DFT results

We ran r²SCAN+U on tetragonal BeCrO$_4$ (space group I$\bar{4}$) and found that its G-modulus is 16 GPa and its Young modulus is 34 GPa.
We ran r²SCAN on tetragonal MgMo$_2$O$_6$ (space group P4$_2$/mnm) and found that its G-modulus is 102 GPa and its Young modulus is 257 GPa.
We ran r²SCAN on cubic Li$_2$AuSn (space group F$\bar{4}$3m) and found that its G-modulus is 29 GPa and its Young modulus is 77 GPa.
When scheelite-type PbWO$_4$ is calculated with r²SCAN, the G-modulus is 26 GPa and the Young modulus is 71 GPa.
When LiTi4N4 (space group I4/m) is calculated with GGA-PBEsol, the G-modulus is 133 GPa and the Young modulus is 323 GPa.
When rhombohedral AlIrSe$_3$ (space group R3m) is calculated with r²SCAN+rVV10, the G-modulus is 30 GPa and the Young modulus is 75 GPa.
When monoclinic V$_5$ReN$_3$ (space group Cm) is calculated with r²SCAN, the G-modulus is 143 GPa and the Young modulus is 370 GPa.
We ran r²SCAN on hexagonal RbAg$_2$Au$_3$ (space group P6/mmm) and found that its G-modulus is 25 GPa and its Young modulus is 67 GPa.
When hexagonal Tl$_3$VO$_4$ (space group P6$_3$) is calculated with r²SCAN, the G-modulus is 8 GPa and the Young modulus is 18 GPa.
When orthorhombic NaNbSiO$_5$ (space group Pna2$_1$) is calculated with r²SCAN, the G-modulus is 48 GPa and the Young modulus is 110 GPa.
When orthorhombic SrAlH$_5$ (space group P2$_1$2$_1$2$_1$) is calculated with r²SCAN+rVV10, the G-modulus is 33 GPa and the Young modulus is 79 GPa.
When hexagonal CrB$_2$ (space group P6$_3$/mmc) is calculated with r²SCAN, the G-modulus is 252 GPa and the Young modulus is 585 GPa. In experiments on CrB2 (P6/mmm), the shear modulus is 175 GPa (single crystal, 300 K, rectangular parallelepiped resonance) and the Young's modulus is 540 GPa.
We ran r²SCAN on Y3O4Br (space group Cmcm) and found that its G-modulus is 59 GPa and its Young modulus is 151 GPa.
When RhB (space group P-6m2) is calculated with r²SCAN, the G-modulus is 66 GPa and the Young modulus is 184 GPa.
We ran r²SCAN+rVV10 on orthorhombic IrAsS (space group Pca2$_1$) and found that its G-modulus is 125 GPa and its Young modulus is 307 GPa.
When cubic AgCu$_3$O$_2$ (space group I4$_1$32) is calculated with r²SCAN+U, the G-modulus is 3 GPa and the Young modulus is 10 GPa.